Computed values

Formula & Symmetry & Case & measured & Method & Remark & Result \\
\hline
ordered Sn0.0625Ge0.0625Si0.875 & P-42m & - & - & PET-OMat-S (machine-learned potential) & - & elastic stiffness c44 66.97 GPa \\
Pt2Pd & Immm & in the PdNi2 lattice & - & PBEsol & - & density of states N(E) averaged over approximately EF ± 0.2 eV 1.280 states/eV per atom; ⟨vF⟩ 4.502 10⁵ m/s \\
TiO2 & P3221 & -1.6% uniaxial strain along [1-100] & unstrained TiO2 (P42/mnm): volume = 10.41 Å³/atom (diffraction) & GFN1-xTB (tight binding) & - & V/N 16.9 A^3/atom \\
SnSi3Ge4 & P3m1 & - & - & PBE & - & density of states N(E) averaged over approximately EF ± 0.2 eV 0.027 states/eV per atom \\
CrNb3Ti2N6 & Cm & - & - & PBE & - & average distance from the Cr site to its 6 nearest neighbors 2.134 angstrom \\
Co6WTa & P-6m2 & -3.6% (11-20) biaxial strain & - & PBEsol & - & unit cell dimension a 4.977 angstrom; lattice constant c 3.918 angstrom; crystallographic density Dx 13.71 g cm⁻³; ⟨dNN⟩ 2.408 angstrom; shortest bond length from Ta to its first coordination sphere 2.480 angstrom; longest Ta bond length in the first coordination shell 2.625 angstrom \\
PrB6 & Pm-3m & - & - & PBEsol & not the ground state & minimum optical phonon frequency ω_min at the Γ point (imaginary modes negative) 168.5 cm⁻¹ \\
SnGeSi2O8 & P1 & under uniaxial strain of +1.5% in the [001] direction & - & rigid-ion Morse (force field) & doubtful & V/N 20.4 A^3/atom \\
AlBe & P-6m2 & P = 12 GPa & - & LAK & - & theoretical electronic band gap 0.00 eV \\
ZrSi2O6 & C222 & -2.4% (001) biaxial strain & - & PBEsol & - & V/N 16.8 A^3/atom \\
LiNaClBr & R3m & P = 1 GPa & - & LAK & - & V/N 20.6 A^3/atom \\
ordered W0.25Mo0.75Se2 & Imm2 & - & - & optB88-vdW & - & E_form -0.63 eV atom⁻¹ \\
Co4Fe & C2/m & under uniaxial strain of +3% in the [100] direction & - & MEAM (force field) & - & total energy per atom referenced to zero strain 8.327 meV per atom; uniaxial stress (tension positive) 7.433 GPa \\
Ni3PtSi4 & Cmc2_1 & under uniaxial strain of -1.6% in the [010] direction & - & PET-OMAD-S (machine-learned potential) & - & V/N 12.6 A^3/atom \\
CoMoTi & Ima2 & (100)-plane biaxial strain: +2.4%, cell clamped out of plane & - & EAM (force field) & - & total energy per atom referenced to zero strain 21.43 meV per atom; average in-plane stress (tensile positive) 9.175 GPa \\
PbHgS2 & R3m & - & - & PBE & - & harmonic average of the effective mass of holes over crystal directions 0.771 m_0 \\